Zn$_{4}$Sr$_{2}$GeSi$_{3}$ (P$\bar{4}$m2) by HSE06 -> DOS within ~0.2 eV of E$_{F}$ 0.160 states/eV per atom
Mn$_{4}$Pt$_{4}$Fe (I4/mmm) by PBEsol (remark: doubtful) -> DOS within ~0.2 eV of E$_{F}$ 1.025 states/eV per atom, spin polarization ratio near the Fermi energy -0.63 %, maximum spin magnetic moment on a single atom 2.101 μ_B
Ti$_{4}$O$_{5}$ (I4/m), +2% biaxial strain parallel to (001), zero out-of-plane strain by r2SCAN -> DOS within ~0.2 eV of E$_{F}$ 0.492 states/eV per atom, mean in-plane stress σ$_{∥}$ (positive = tensile) 9.440 GPa
AuNi$_{2}$ZrHf (Cmmm), (001) in-plane biaxial strain of +1% by BEEF-vdW (remark: doubtful) -> DOS within ~0.2 eV of E$_{F}$ 0.662 states/eV per atom
VMoPd8 (P4/m), on the lattice of VMoNi8 by BLYP -> DOS within ~0.2 eV of E$_{F}$ 0.669 states/eV per atom
L21 AlCo$_{2}$Ta, (110) in-plane biaxial strain of +2% by vdW-DF-cx -> DOS within ~0.2 eV of E$_{F}$ 0.646 states/eV per atom, ⟨v$_{F}$⟩ 2.451 10⁵ m/s, spin polarization ratio near the Fermi energy 0.10 %, maximum spin magnetic moment on a single atom 0.841 μ_B; vs experiment: unstrained AlCo2Ta (Fm-3m): ordered moment = 0.75 μB (for Co)
Pd$_{3}$LaB (Pm$\bar{3}$m) by PBEsol -> DOS within ~0.2 eV of E$_{F}$ 0.887 states/eV per atom
Ir$_{2}$Ti$_{3}$Zr$_{3}$ (R32) by HSE06 -> DOS within ~0.2 eV of E$_{F}$ 0.780 states/eV per atom
LaCoGe (P4/nmm) by PBEsol+SOC -> DOS within ~0.2 eV of E$_{F}$ 0.566 states/eV per atom, maximum spin magnetic moment on a single atom 0.475 μ_B, maximum absolute m$_{orb}$ over all atomic sites 0.022 μ_B
Mn$_{3}$Ge (Pm$\bar{3}$m), two-up, one-down spin sequence by LDA -> DOS within ~0.2 eV of E$_{F}$ 1.107 states/eV per atom, ⟨v$_{F}$⟩ 2.120 10⁵ m/s, spin polarization ratio near the Fermi energy -5.41 %, maximum spin magnetic moment on a single atom 2.470 μ_B; vs experiment: Mn3Ge (P63/mmc): ordered moment = 2.5 μB (for Mn, roughly, at 100 K, by neutron diffraction, on a powder)
AlNb$_{2}$N (P6$_{3}$/mmc), (10$\bar{1}$0) in-plane biaxial strain of +1.2% by PBEsol -> DOS within ~0.2 eV of E$_{F}$ 0.290 states/eV per atom, E(ε) − E(0) 4.292 meV atom⁻¹, mean in-plane stress σ$_{∥}$ (positive = tensile) 4.250 GPa
IrFe$_{4}$Ti (F$\bar{4}$3m), ↑↑ spin arrangement by r²SCAN+SOC -> DOS within ~0.2 eV of E$_{F}$ 0.844 states/eV per atom, maximum spin magnetic moment on a single atom 2.479 μ_B, maximum absolute m$_{orb}$ over all atomic sites 0.113 μ_B
Ti2CuAl2 (I4mm), +2% biaxial strain in the (001) plane, other dimensions held by WC -> DOS within ~0.2 eV of E$_{F}$ 0.700 states/eV per atom
SrCa4Ag5 (P4/mmm), -0.5% biaxial strain in the (001) plane by r²SCAN+SOC -> DOS within ~0.2 eV of E$_{F}$ 0.683 states/eV per atom
Ni$_{3}$Pt$_{4}$Pd (I4/mmm), +1.5% biaxial strain parallel to (110), zero out-of-plane strain by PBEsol -> DOS within ~0.2 eV of E$_{F}$ 1.529 states/eV per atom, spin polarization ratio near the Fermi energy -38.42 %, maximum spin magnetic moment on a single atom 0.786 μ_B, E(ε) − E(0) 9.741 meV atom⁻¹, mean in-plane stress σ$_{∥}$ (positive = tensile) 7.574 GPa
V$_{4}$WNb$_{5}$ (P4/mmm) by PBEsol -> DOS within ~0.2 eV of E$_{F}$ 1.584 states/eV per atom
ScMg$_{3}$Te$_{4}$ (Cmmm) by PBEsol+SOC -> DOS within ~0.2 eV of E$_{F}$ 0.524 states/eV per atom
MoNb$_{2}$S$_{2}$Se$_{4}$ (P3m1), ε_[11$\bar{2}$0] = +2.4%, uniaxial by HSE06+D3(BJ) -> DOS within ~0.2 eV of E$_{F}$ 0.404 states/eV per atom
Ni$_{2}$Co$_{3}$Mn$_{3}$ (Immm), +3% biaxial strain parallel to (100), zero out-of-plane strain by r2SCAN -> DOS within ~0.2 eV of E$_{F}$ 1.025 states/eV per atom, spin polarization ratio near the Fermi energy -26.98 %, maximum spin magnetic moment on a single atom 3.374 μ_B
CuZr (Pm-3m), +3% uniaxial strain along [111] by WC -> DOS within ~0.2 eV of E$_{F}$ 1.367 states/eV per atom, ⟨v$_{F}$⟩ 3.007 10⁵ m/s, E(ε) − E(0) 6.183 meV atom⁻¹, uniaxial stress (+ tensile, − compressive) 3.623 GPa
Pt$_{4}$ScLa$_{3}$ (P4/mmm), constrained to the Ca$_{3}$ScPt$_{4}$ lattice by mBEEF (remark: doubtful) -> DOS within ~0.2 eV of E$_{F}$ 0.623 states/eV per atom
dihafnium selenide (P6$_{3}$/mmc) by r2SCAN -> DOS within ~0.2 eV of E$_{F}$ 0.363 states/eV per atom, Hill shear modulus 74.19 GPa, Young's modulus (Voigt–Reuss–Hill average) 185.6 GPa, elastic constant C$_{11}$ 187.5 GPa, elastic constant C$_{12}$ 78.79 GPa, elastic constant C$_{13}$ 82.19 GPa
Al$_{2}$Cr$_{3}$MoC$_{2}$ (P3m1), +1% biaxial strain parallel to (10$\bar{1}$0), zero out-of-plane strain by OFR2 -> DOS within ~0.2 eV of E$_{F}$ 0.769 states/eV per atom
TiS (P63/mmc) by LDA -> DOS within ~0.2 eV of E$_{F}$ 0.662 states/eV per atom, ⟨v$_{F}$⟩ 2.655 10⁵ m/s
Nb$_{3}$GeN (Cmcm) by PBEsol -> DOS within ~0.2 eV of E$_{F}$ 0.491 states/eV per atom
PtTaNbTe6 (Cm), -1.5% biaxial strain in the (001) plane by vdW-DF-C09 -> DOS within ~0.2 eV of E$_{F}$ 0.237 states/eV per atom
PtCo3 (Imm2) by MS-B86bl -> DOS within ~0.2 eV of E$_{F}$ 0.803 states/eV per atom, ⟨v$_{F}$⟩ 3.695 10⁵ m/s, spin polarization ratio near the Fermi energy -61.35 %, maximum spin magnetic moment on a single atom 1.897 μ_B
WSnSe$_{4}$ (P2/m) by rev-vdW-DF2 -> DOS within ~0.2 eV of E$_{F}$ 0.395 states/eV per atom
Pb$_{4}$Au$_{3}$CuEu$_{2}$ (C222) by PBEsol -> DOS within ~0.2 eV of E$_{F}$ 1.231 states/eV per atom, spin polarization ratio near the Fermi energy 73.23 %, maximum spin magnetic moment on a single atom 6.606 μ_B
niobium monosulfide (Fm$\bar{3}$m) by r2SCAN -> DOS within ~0.2 eV of E$_{F}$ 0.903 states/eV per atom, ⟨v$_{F}$⟩ 7.227 10⁵ m/s, energy relative to the NiAs-type phase 469.1 meV atom⁻¹
InAg$_{7}$ (Fmmm) by HSE06 -> DOS within ~0.2 eV of E$_{F}$ 0.224 states/eV per atom
AuRuTi$_{4}$ (P4/mmm) by MS-PBEl -> DOS within ~0.2 eV of E$_{F}$ 0.589 states/eV per atom